{"compound": "GeCO₄", "space_group": "#5", "method": "HSE06@PBE", "calculated VBM–CBM gap [eV]": 5.85}
{"compound": "Cd4S3Se", "space_group": "Amm2", "system": "-1.5% uniaxial strain along [010]", "method": "AM05", "calculated VBM–CBM gap [eV]": 1.03}
{"compound": "Cd₃ZnPbSeTe₄", "space_group": "#21", "method": "DFT (PBE)", "calculated VBM–CBM gap [eV]": 0.26}
{"compound": "Cd₃ZnS₄", "space_group": "#156", "method": "HSE06@PBE", "calculated VBM–CBM gap [eV]": 2.09}
{"compound": "SnSi5C6", "space_group": "Cm", "system": "-1% biaxial strain in the (001) plane", "method": "DFT (PBE)", "calculated VBM–CBM gap [eV]": 1.34}
{"compound": "Ge₂Bi₂S₂Te₃", "space_group": "#8", "method": "PBE0@PBE", "calculated VBM–CBM gap [eV]": 1.72}
{"compound": "SnSb₂S₂Te₂", "system": "freestanding sheet, +1% biaxial strain in its plane", "method": "r²SCAN+rVV10", "calculated VBM–CBM gap [eV]": 0.45}
{"compound": "cubic barium dichloride", "system": "+1.5% uniaxial strain along [001], other dimensions held", "method": "GW (G0W0 from PBE)", "calculated VBM–CBM gap [eV]": 7.73}
{"compound": "zirconium(IV) oxide", "space_group": "#205", "system": "at 8 GPa", "method": "DFT (PBE)", "calculated VBM–CBM gap [eV]": 3.36, "experimental value": "ZrO2 (phase not stated): band gap 5.8 eV (gate oxide)"}
{"compound": "Cs₂BaSnI₆", "space_group": "#83", "system": "-1% biaxial strain in the (001) plane", "method": "HSE06@PBE", "calculated VBM–CBM gap [eV]": 2.10}
{"compound": "Co₃In₂S₂", "space_group": "#166", "system": "+1.5% shear strain between [0001] and [11-20]", "method": "DFT (PBEsol)", "calculated VBM–CBM gap [eV]": 0.00, "experimental value": "unstrained Co3In2S2 (R-3m): band gap 0 eV (a metal, no gap)"}
{"compound": "HfZrTi₂O₈", "space_group": "#6", "system": "+2% biaxial strain in the (001) plane", "method": "DFT (PBE)", "calculated VBM–CBM gap [eV]": 2.14}
{"compound": "silicon(IV) oxide", "space_group": "#198", "method": "PBE0@PBE", "calculated VBM–CBM gap [eV]": 8.17, "experimental value": "SiO2 (quartz, P3121): band gap 9.0 eV (approximate)"}
{"compound": "InSbSTe₂", "space_group": "#160", "method": "PBE+D3(BJ)", "remark": "doubtful: the gap is so narrow that the bands may be crossed or inverted", "calculated VBM–CBM gap [eV]": 0.13}
{"compound": "HfTiBr₅Cl₃", "space_group": "#1", "system": "-1.5% biaxial strain in the (001) plane", "method": "DFT (PBE)", "calculated VBM–CBM gap [eV]": 1.68}
{"compound": "rock-salt AgCl", "space_group": "Fm-3m", "system": "+3% biaxial strain in the (110) plane, other dimensions held", "method": "PBE0@PBE", "calculated VBM–CBM gap [eV]": 3.04, "experimental value": "unstrained AgCl (Fm-3m): band gap 3.2 eV (298 K)"}